DFT results

With HSEsol, we obtain for Na3VB6O13 (space group P212121, #19) a volume per atom of 10.5 Å^3/atom. In the lab, Na3VB6O13 (P212121) shows a volume of 10.77 Å³/atom (273 K, diffraction).
Calculations on cubic Laves phase LuFe2 with PBE0 yield a volume per atom of 17.2 Å^3/atom.
Calculations on K2Mo2O7 (space group P-1) with r²SCAN+D3 yield a volume per atom of 15.6 Å^3/atom. In experiments on it, the volume is 15.79 Å³/atom (diffraction).
Calculations on Pb4(BO3)2(SO4) (space group P21/c, #14) with AM05 yield a volume per atom of 15.1 Å^3/atom. In experiments on it, the volume is 14.55 Å³/atom (294 K, diffraction).
Calculations on Lu5In3 (space group P63/mcm) with MS2 yield a volume per atom of 26.0 Å^3/atom.
With vdW-DF3-opt2, we obtain for Mn5Si3O12 (space group Ia-3d, #230) a volume per atom of 10.3 Å^3/atom. In the lab, it shows a volume of 10.40 Å³/atom (diffraction).
Calculations on chalcopyrite AgFeSe2 with vdW-DF3-opt2 yield a volume per atom of 23.3 Å^3/atom.
Calculations on intermetallic Co2VGa (space group Fm-3m, #225) with HSEsol yield a volume per atom of 11.5 Å^3/atom. When it is measured, the volume is 12.08 Å³/atom (diffraction).
Calculations on CsSmGeSe4 (space group P212121, #19) with vdW-DF-cx yield a volume per atom of 30.6 Å^3/atom. In experiments on CsSmGeSe4 (P212121), the volume is 31.04 Å³/atom (298 K, diffraction).
With r2SCAN meta-GGA, we obtain for Ag7PbP3S12 (space group P21/c, #14) a volume per atom of 21.9 Å^3/atom. Measurements on it find a volume of 21.37 Å³/atom (293 K, diffraction).
Calculations on Na2MnGe2Se6 (space group I4/mcm, #140) with revPBE+D3 (remark: D3 may have made this false) yield a volume per atom of 24.1 Å^3/atom. As measured, it has a volume of 26.19 Å³/atom (153 K, diffraction).
With r²SCANh, we obtain for K2Si4O9 (potassium tetrasilicate) (space group P63/m, #176) a volume per atom of 12.0 Å^3/atom. When it is measured, the volume is 12.00 Å³/atom (diffraction).
Calculations on BaTe4O9 (space group C2/c) with r²SCAN+D4 yield a volume per atom of 16.7 Å^3/atom. As measured, it has a volume of 16.88 Å³/atom (293 K, diffraction).
With HSE06+D3, we obtain for Ba3InS4Cl (space group I4/mcm, #140) a volume per atom of 26.8 Å^3/atom. Experiment gives Ba3InS4Cl (I4/mcm) a volume of 27.93 Å³/atom (296 K, diffraction).
With revTPSS, we obtain for 3R-indium(II) selenide (remark: it relaxed far from the starting structure) a volume per atom of 36.2 Å^3/atom.
Calculations on 312 MAX phase Ti3GeC2 with OFR2 yield a volume per atom of 12.1 Å^3/atom.
With BLYP, we obtain for rock-salt strontium monoselenide a volume per atom of 32.6 Å^3/atom. Experimentally, SrSe (Fm-3m) has a volume of 30.23 Å³/atom (diffraction).
Calculations on CrB-type YSi (space group Cmcm) with optB86b-vdW yield a volume per atom of 21.4 Å^3/atom.
With MACE-MPA-0 (a learned potential that was trained on PBE), at its own relaxed structure and not DFT's, we obtain for zinc-blende aluminium arsenide (space group F-43m, #216) a volume per atom of 23.4 Å^3/atom. As measured, AlAs (F-43m) has a volume of 22.67 Å³/atom (diffraction).
With HSE06 hybrid DFT, we obtain for LuCd4O(BO3)3 (space group Cm, #8) a volume per atom of 11.8 Å^3/atom. When LuCd4O(BO3)3 (Cm) is measured, the volume is 11.77 Å³/atom (293 K, diffraction).
With vdW-DF3-opt2, we obtain for 2H-SnS2 (space group P-3m1) a volume per atom of 22.8 Å^3/atom.
Calculations on α-calcium tetraborate with r²SCAN+D3 yield a volume per atom of 9.7 Å^3/atom.
With r2SCAN meta-GGA, we obtain for D022 niobium trialuminide a volume per atom of 15.7 Å^3/atom.
With r2SCAN meta-GGA, we obtain for USi2 (space group I41/amd) a volume per atom of 18.7 Å^3/atom. Experimentally, it has a volume of 18.14 Å³/atom (diffraction).